MgZn2-type Mn2Hf | PBE+D3 | formation energy -0.30 eV per atom [observed: formation enthalpy = -61 kJ/mol (give or take 0.021, by direct synthesis calorimetry)]